| Formula | Symmetry | System | Theory | Remark | Work function [eV] | experiment |
|---|---|---|---|---|---|---|
| RhIn$_2$ | Fm$\bar{3}$m, cubic | (111)-oriented surface, 7.2 Å slab | PBEsol | - | 4.22 | - |
| body-centered cubic V | - | (001)-oriented surface, 5.9 Å slab | r2SCAN+rVV10 | doubtful | 3.89 | V (Im-3m): work function = 4.3 eV |